Benchmark for C16H12O11U (P-1)

Volume
- calculated, r2SCAN+rVV10: 10.47 Å³/atom
- expt.: 11.10 Å³/atom (296 K, diffraction)